Simulation summary

Na4Si3Ge (Pmm2), -0.5% equibiaxial strain in (010) by r²SCAN => lattice constant a 3.803 Å, lattice constant b 4.701 Å, lattice constant c 10.61 Å, density 2.178 g/cm³, mean distance to the nearest neighbour 2.701 Å, shortest distance from Na to its first shell of neighbours 3.057 Å
C6H16Al2Cl4N2 (P-1) by HSE06+D3 => lattice constant a 6.746 Å, lattice constant b 7.323 Å, lattice constant c 8.081 Å, density 1.512 g/cm³, mean distance to the nearest neighbour 1.309 Å, shortest distance from Cl to its first shell of neighbours 2.113 Å
GaAlO3 (C2/c), +1.6% equibiaxial strain in (001) by r²SCAN => lattice constant a 9.498 Å, lattice constant b 8.614 Å, lattice constant c 4.958 Å, density 4.802 g/cm³, mean distance to the nearest neighbour 1.854 Å, shortest distance from Ga to its first shell of neighbours 1.824 Å
fluorite-type Sn2Pt, +1.5% equibiaxial strain in (111) by r²SCAN => lattice constant a 6.514 Å, density 10.40 g/cm³, mean distance to the nearest neighbour 2.781 Å, shortest distance from Pt to its first shell of neighbours 2.781 Å, longest distance from Pt to its first shell of neighbours 2.834 Å, strain normal to the (111) plane -1.650 %; vs expt.: unstrained Sn2Pt (fluorite type, Fm-3m): a = 6.425 Å
Hf6CoGa2 (P-62m), at 4 GPa by r²SCAN => lattice constant a 7.638 Å, lattice constant c 3.282 Å, density 12.71 g/cm³, mean distance to the nearest neighbour 2.702 Å, shortest distance from Co to its first shell of neighbours 2.517 Å, longest distance from Co to its first shell of neighbours 2.517 Å
InAuCuPd (Pmmm), 3 GPa by r²SCAN => lattice constant a 3.837 Å, lattice constant b 3.955 Å, lattice constant c 4.151 Å, density 12.70 g/cm³, mean distance to the nearest neighbour 2.755 Å, shortest distance from Pd to its first shell of neighbours 2.755 Å
InTeF (P-1) by rev-vdW-DF2 => lattice constant a 4.205 Å, lattice constant b 5.873 Å, lattice constant c 6.589 Å, density 5.731 g/cm³, mean distance to the nearest neighbour 2.362 Å
Nb7Pt (I4/mmm) by r²SCAN => lattice constant a 4.621 Å, lattice constant c 13.13 Å, density 10.01 g/cm³, mean distance to the nearest neighbour 2.811 Å
Al4CoIr5 (P4/mmm), 10 GPa by PBEsol => lattice constant a 2.936 Å, lattice constant c 14.79 Å, density 14.69 g/cm³, mean distance to the nearest neighbour 2.532 Å, shortest distance from Al to its first shell of neighbours 2.513 Å, longest distance from Al to its first shell of neighbours 2.998 Å
Al3Ag4Co (R3m), spin-restricted by PBEsol => lattice constant a 2.845 Å, lattice constant c 52.10 Å, density 7.791 g/cm³, mean distance to the nearest neighbour 2.650 Å
SZO (Cmcm) by r²SCAN => lattice constant a 8.184 Å, lattice constant b 8.277 Å, lattice constant c 8.247 Å, density 5.394 g/cm³, mean distance to the nearest neighbour 2.197 Å; vs expt.: SrZrO3 (Pnma): density = 5.48 g/cm³
Cs3PSeS2 (Cm), Cm-ordered, unlike-pair fraction 67% by r²SCAN => lattice constant a 7.881 Å, lattice constant b 11.04 Å, lattice constant c 6.859 Å, density 3.795 g/cm³, mean distance to the nearest neighbour 2.738 Å
Sn2MgO3 (Pmn21), +1% biaxial strain in the (001) plane by r²SCAN => lattice constant a 3.364 Å, lattice constant b 4.885 Å, lattice constant c 14.14 Å, density 4.428 g/cm³, mean distance to the nearest neighbour 1.993 Å, shortest distance from Mg to its first shell of neighbours 1.911 Å
Ag5Te2Se (C2/c), -2.4% equibiaxial strain in (001) by r²SCAN => lattice constant a 4.525 Å, lattice constant b 13.36 Å, lattice constant c 13.43 Å, density 7.147 g/cm³, mean distance to the nearest neighbour 2.655 Å, shortest distance from Te to its first shell of neighbours 2.732 Å
Bi3SbSeTe5 (Pm), -0.5% equibiaxial strain in (001) by HSE06+D3 => lattice constant a 7.420 Å, lattice constant b 4.285 Å, lattice constant c 10.63 Å, density 7.405 g/cm³, mean distance to the nearest neighbour 3.012 Å, shortest distance from Sb to its first shell of neighbours 2.935 Å
Au3Mg2Ba (P4/mmm) by r²SCAN => lattice constant a 3.471 Å, lattice constant c 10.76 Å, density 9.954 g/cm³, mean distance to the nearest neighbour 2.943 Å
Ni2PtGe4 (R-3m), -2.4% equibiaxial strain in (0001) by r²SCAN => lattice constant a 3.725 Å, lattice constant c 25.79 Å, density 9.690 g/cm³, mean distance to the nearest neighbour 2.411 Å, shortest distance from Pt to its first shell of neighbours 2.561 Å, longest distance from Pt to its first shell of neighbours 2.595 Å
ScNaAs2O7 (C2) by HSE06 => lattice constant a 6.977 Å, lattice constant b 8.789 Å, lattice constant c 4.848 Å, density 3.768 g/cm³, mean distance to the nearest neighbour 1.770 Å, β of the conventional cell 102.1 °; vs expt.: a = 6.959, b = 8.712, c = 4.817 Å (single crystal, 293 K, single-crystal X-ray diffraction, on the paper's own axes)
tantala (C2/m), +0.8% [001] uniaxial strain by HSE06 => lattice constant a 8.645 Å, lattice constant b 6.659 Å, lattice constant c 5.936 Å, density 5.781 g/cm³, mean distance to the nearest neighbour 1.871 Å, shortest distance from Ta to its first shell of neighbours 1.848 Å; vs expt.: unstrained Ta2O5 (phase not stated): density = 8.2 g/cm³ (given as specific gravity)
RuTl2Cl2Br4 (C2/m) by r²SCAN => lattice constant a 11.96 Å, lattice constant b 7.409 Å, lattice constant c 7.548 Å, density 5.716 g/cm³, mean distance to the nearest neighbour 2.626 Å, β of the conventional cell 128.5 °
Zn4CuCaBaGe3 (P-4m2), -3% equibiaxial strain in (001) by r²SCAN => lattice constant a 4.147 Å, lattice constant c 22.18 Å, density 6.270 g/cm³, mean distance to the nearest neighbour 2.645 Å, shortest distance from Zn to its first shell of neighbours 2.449 Å, longest distance from Zn to its first shell of neighbours 2.849 Å
Sc2In3N5 (C2/m), +1% [001] uniaxial strain by r²SCAN => lattice constant a 10.72 Å, lattice constant b 3.262 Å, lattice constant c 8.059 Å, density 6.817 g/cm³, mean distance to the nearest neighbour 2.282 Å, shortest distance from Sc to its first shell of neighbours 2.258 Å
NiW4 (I4/m) by r²SCAN => lattice constant a 6.846 Å, lattice constant c 3.214 Å, density 17.50 g/cm³, mean distance to the nearest neighbour 2.674 Å, shortest distance from Ni to its first shell of neighbours 2.684 Å, longest distance from Ni to its first shell of neighbours 2.684 Å
Sr2OTe (P4/nmm), 6 GPa by HSE06 => lattice constant a 4.637 Å, lattice constant c 9.157 Å, density 5.377 g/cm³, mean distance to the nearest neighbour 2.583 Å, shortest distance from Sr to its first shell of neighbours 2.309 Å, longest distance from Sr to its first shell of neighbours 2.448 Å